DFT results

* SrPb3S4 [R-3m], +0.5% uniaxial strain along [1-100]: mBEEF V/N 27.3 A^3/atom
* Na2InGaSe4 [I-42m]: PBEsol V/N 28.4 A^3/atom
* CuGaSTe [I2_12_12_1]: PET-MAD-S 1.6 (machine-learned potential) V/N 22.7 A^3/atom
* Cu2InAlTe4 [I-42m]: r²SCAN V/N 28.8 A^3/atom
* RbKZnSn [P21/m], +1.2% biaxial strain in the (001) plane: r²SCAN V/N 37.7 A^3/atom
* VFe3 [Pm-3m], +0.5% strain applied along the [111] axis: CHGNet 0.3.0 (machine-learned potential) V/N 11.1 A^3/atom
* Ge5Si [P3m1], -0.8% strain applied along the [0001] axis: PET-OMat-S (machine-learned potential) V/N 23.1 A^3/atom
* 3R-gallium selenide, +1% strain applied along the [1-100] axis: LDA V/N 23.5 A^3/atom [lab value: unstrained GaSe (P63/mmc): volume = 24.24 Å³/atom (diffraction)]
* Ti2AuH2 [I4/mmm]: LDA V/N 10.4 A^3/atom
* MgZr3 [I4/mmm]: r²SCAN V/N 22.5 A^3/atom
* Ca6HfS8 [Fm-3m]: PBEsol V/N 23.3 A^3/atom
* Ga6PAs5 [C222]: r²SCAN V/N 22.3 A^3/atom